Computed values

PBE gives Sr2MgWO6 (I4/m) an electron band mass of 1.24 m0. PBEsol predicts that Cu6GaPb (Pmm2) ([100] axis strained by -3%, remaining dimensions unchanged) has a D(E) averaged from about 0.2 eV below to about 0.2 eV above E_F of 0.285 states/eV per atom, an energy difference ΔE with respect to the unstrained lattice of 8.421 meV per atom and a uniaxial normal stress (compression negative) of -6.743 GPa. PBEsol predicts that a sheet of SnSSe (remark: doubtful) has an IP of 6.3 eV. LDA gives pyrargyrite Ag3SbS3 ((0001) plane strained biaxially by -1.2%) a cell length a of 10.31 angstrom, a unit cell dimension c of 9.280 angstrom, a density ρ of 6.310 g/cm³, an average nearest-neighbor distance of 2.401 angstrom, a shortest Ag nearest-neighbour distance of 2.383 angstrom and a maximum distance from Ag to its first-shell neighbors of 2.634 angstrom. When unstrained Ag3SbS3 (pyrargyrite, R3c) is measured, a = 11.052, c = 8.718 Å and the density is 5.85 g/cm³ (pure mineral). PBEsol predicts that MnAuNiIn (P4_2/mmc) has a volume of 15 Å³ per atom. PET-MAD-S 1.6 (machine-learned potential) predicts that TiWCN (P3m1) has a volume of 10 Å³ per atom. EAM (force field) predicts that CoFe (R-3m) has a volume of 11 Å³ per atom. As measured, CoFe (Pm-3m) has a volume of 11.66 Å³/atom (diffraction). r2SCAN gives ordered In0.5Al0.5P (P-4m2) (+1.6% equibiaxial strain in (001), other strain components zero) an energy difference ΔE with respect to the unstrained lattice of 6.327 meV per atom and a mean biaxial stress (tension positive) of 2.665 GPa. SevenNet-l3i5 (machine-learned potential) predicts that ordered HgS0.75Se0.25 (C2/m) has a shear modulus (VRH average) of 14.77 GPa, a Young's modulus (Voigt–Reuss–Hill average) of 41.19 GPa, a Poisson's ratio (Hill) of 0.395, a polycrystalline longitudinal sound velocity of 3.063 km s⁻¹, a S-wave velocity of the polycrystalline material of 1.278 km s⁻¹ and a Debye temperature (elastic) of 152.6 K. PBE predicts that Pd2Au3In2Sn3 (P2/m) has a D(E) averaged from about 0.2 eV below to about 0.2 eV above E_F of 0.404 states/eV per atom. PBE gives Ti2N2O (Cmc2_1) (+3.6% shear deformation between [100] and [001]) an electron band mass of 0.95 m0. RPBE predicts that Zn3As2 (Pn-3m) (at a pressure of 3 GPa) has a volume of 21 Å³ per atom. Experiment gives Zn3As2 (Pn-3m) at ambient pressure a volume of 19.61 Å³/atom (diffraction). r2SCAN+D3(BJ) predicts that Y2ScInN4 (I-4m2) (remark: doubtful) has a harmonic average of the effective mass of holes over crystal directions of 0.447 m0. HSE03 predicts that CuInSn2O6 (Pmm2) ([001] axis strained uniaxially by +1.2%) has a maximum site-projected spin moment of 0.074 Bohr magnetons. GFN1-xTB (tight binding) gives Ti4CN3 (Cmmm) (+1.6% equibiaxial strain in (010), other strain components zero) an energy difference ΔE with respect to the unstrained lattice of 9.277 meV per atom and a mean biaxial stress (tension positive) of 8.129 GPa. revPBE predicts that Li4NBr (P-43m) (remark: doubtful) has a harmonic average of the effective mass of holes over crystal directions of 2.210 m0. GFN1-xTB (tight binding) gives Ga4P3As (P-4m2) a volume of 23 Å³ per atom. MACE-MPA-0 (machine-learned potential) gives MgInAlO4 (R3m) a volume of 12 Å³ per atom. PBE predicts that galena (PbS) has a Poisson's ratio (Hill) of 0.260, a polycrystalline longitudinal sound velocity of 3.570 km s⁻¹, a S-wave velocity of the polycrystalline material of 2.034 km s⁻¹ and a Debye temperature (elastic) of 224.1 K. Experimentally, it has a Poisson's ratio of 0.28 (300 K, ultrasonic pulse-echo), a longitudinal speed of sound of 3.46 km/s (NaCl type), a transverse speed of sound of 1.84 km/s (cubic, 298 K) and a Debye temperature of 225 K (NaCl type, calorimetric). optB88-vdW gives Zn6SSe3Te2 (P3m1) a single-crystal elastic constant C13 of 40.02 GPa, a single-crystal elastic constant C33 of 107.1 GPa and a single-crystal elastic constant C44 of 19.12 GPa. r2SCAN+D3(BJ) predicts that CaF2 (Fm-3m) ([001] axis strained uniaxially by +3%) has a theoretical minimum direct band gap of 8.110 eV. Experiment gives unstrained CaF2 (Fm-3m) a smallest direct gap of 12.1 eV (far-UV reflectance). PBEsol predicts that Ta2CrC3 (Immm) ((001) plane strained biaxially by -2%) has a maximum distance from Ta to its first-shell neighbors of 2.233 angstrom and an out-of-plane strain normal to (001) of 1.452 %. PET-OMAD-S (machine-learned potential) gives AgHgS (Cmcm) (remark: doubtful: it relaxed to a cell whose proportions differ from the given one's by over 8%) a volume of 24 Å³ per atom. HSEsol gives ordered Sn0.2Si0.8 (Cm) ((001) plane strained biaxially by +1.2%) a theoretical minimum direct band gap of 0.763 eV. Tersoff (force field) gives ordered Ge0.125Si0.875 (Cm) (at a pressure of 1.5 GPa) a lowest zone-center optical phonon frequency (negative if imaginary) of 142.6 cm^-1. LDA gives InCu3O2 (P2) (+2.4% biaxial strain in the (001) plane) a volume of 15 Å³ per atom. PBE+D3(BJ) predicts that CdZnSnO4 (Pmma) (remark: doubtful: it includes the strain energy of another functional's geometry) has an enthalpy of formation of -1.5 eV per atom. PBEsol gives SiO2 (P1) (-3.6% equibiaxial strain in (001), other strain components zero) an electron band mass of 0.58 m0. Measurements on SiO2 (amorphous) find an electron mass of 0.5 m_e (film, tunnelling effective mass, thermally grown thin oxide, Fowler-Nordheim tunnelling). PET-MAD-S 1.6+D3(BJ) (machine-learned potential) gives Y2Se2Te (I-4m2) (remark: without LO-TO splitting) a highest-frequency Γ mode without LO–TO splitting of 225 cm^-1. PBE0@PBE predicts that La2YAl3O9 (Cmmm) (at a pressure of 12 GPa) has a theoretical band gap E_g of 5.8 eV. PBEsol gives NaBiTi2O6 (R3) ([0001] axis strained uniaxially by +0.8%) a volume of 12 Å³ per atom. GFN1-xTB (tight binding) predicts that SnSi3 (Fmm2) has a volume of 25 Å³ per atom.